DFT results

| crystal | symmetry | system | experimental value | theory | remark | result |
|---|---|---|---|---|---|---|
| YAu2Tl | Fm-3m | - | - | WC | doubtful: it includes the strain energy of another functional's geometry | E_f -0.60 eV per atom |
| Mg2Si | No. 225 | - | volume 21.22 Å³/atom (diffraction) | AM05 | - | cell volume per atom 21.1 Å3/atom |
| K14Ni2O9 | No. 1 | - | - | PBE+U | - | total magnetic moment per atom 0.16 μB/atom |
| θ-Fe3C | - | - | a = 5.084, b = 6.743, c = 4.514 Å (140 K, diffraction, on the paper's own axes), density 7.66 g/cm³ (cementite, specific gravity, phase in cast iron) | DFT (r2SCAN) | - | length of lattice vector a 5.183 Å; b lattice parameter 6.533 Å; c 4.553 Å; calculated density 7.735 g/cc; avg. NN distance rNN 2.020 Å |
| 4H-SiC | P63mc | at 8 GPa | SiC (cubic, F-43m) at ambient pressure: smallest direct gap 6.0 eV (300 K) | DFT (PBEsol) | - | calculated lowest direct band-gap energy E_dir 3.249 eV |
| α-NaOH | - | - | NaOH (P21/m): volume 10.98 Å³/atom (diffraction) | SevenNet-0 (machine-learned potential) | - | cell volume per atom 11.3 Å3/atom |
| Hf2Zr2NbO10 | R-3m | - | - | MACE-MPA-0 (machine-learned potential) | - | E_f -3.34 eV per atom |
| Ni3Fe | No. 166 | - | - | DFT (PBE) | - | length of lattice vector a 2.502 Å; c 24.58 Å; calculated density 8.668 g/cc; avg. NN distance rNN 2.502 Å; shortest Ni nearest-neighbor distance 2.502 Å |
| Sc2Y2AlN5 | No. 160 | +2.25% (0001) biaxial strain, out-of-plane dimension fixed | - | PET-OMAD-S (machine-learned potential) | - | E_strained − E_unstrained 16.61 meV atom⁻¹; avg. in-plane stress (+ = tension) 9.557 GPa |
| YGaN2 | No. 123 | - | - | DFT (r2SCAN) | doubtful | near-Fermi-level density of states (DOS, window half-width ≈ 0.2 eV) 0.095 states/eV per atom |
| PtCuAl2 | P2/m | -3% biaxial strain in the (001) plane | - | MACE-MPA-0 (machine-learned potential) | - | E_strained − E_unstrained 24.45 meV atom⁻¹; avg. in-plane stress (+ = tension) -9.818 GPa |
| CoNi3 | R-3m | - | CoNi3 (alloy, Fm-3m): ordered moment 1.9 μB (for Co, neutron diffuse scattering) | DFT (LDA) | - | near-Fermi-level density of states (DOS, window half-width ≈ 0.2 eV) 1.258 states/eV per atom; avg. Fermi velocity vF 2.860 10⁵ m/s; spin polarization P close to the Fermi level -72.00 %; maximum local spin moment 1.610 μB |
| BAl2As3 | P3m1 | - | - | DFT (PBEsol) | - | C33 193.1 GPa; C44 40.09 GPa |
| Ga2PSb | No. 160 | constrained to the Ga2AsSb lattice | - | DFT (PBE) | - | min. optical phonon freq. at Γ (imag. as negative) 60.47 1/cm |
| MgCd2Zn2S5 | No. 160 | at 2 GPa | - | mBJ | - | hole effective mass (harmonic mean over directions) 0.734 m_e |
| In2PAs | P3m1 | - | - | DFT (r2SCAN) | - | Debye temperature from elastic constants 271.4 K |